DFT results

Ba2In2Se5 (Pbca) by r²SCAN+rVV10 => V/N 30.7 Å^3/atom; vs lab value: volume 30.57 Å³/atom (diffraction)
In(OH)3 (No. 148), structure relaxed at the r²SCAN level by an optimally tuned hybrid with spin-orbit coupling => calculated min. direct gap 6.25 eV; vs lab value: In(OH)3 (Im-3): band gap 5.15 eV